Computed values

InGaAlP3 (No. 44)
functional: PBE+D3(BJ)
remark: doubtful: it includes the strain energy of another functional's geometry
E_form: -0.39 eV/atom

La6YLuO12 (No. 148)
functional: DFT-PBE
E_form: -3.51 eV/atom

HfMgB4 (No. 71)
functional: DFT-r2SCAN
remark: doubtful: it includes the strain energy of another functional's geometry
E_form: -0.58 eV/atom

monoclinic silver telluride
functional: PET-OMat-S (machine-learned potential)
E_form: -0.06 eV/atom
measured: formation enthalpy -37.22 kJ/mol (tabulated standard enthalpy of formation)